Computed values

When SiO2 (P3221) is measured, the volume is 12.57 Å³/atom (diffraction). When SiO2 [P-1] is calculated with r²SCAN, the mean atomic volume is 18.9 A^3/atom.
We ran r²SCAN on MgCo4Si6 [I-42m] and found that its mean atomic volume is 13.1 A^3/atom.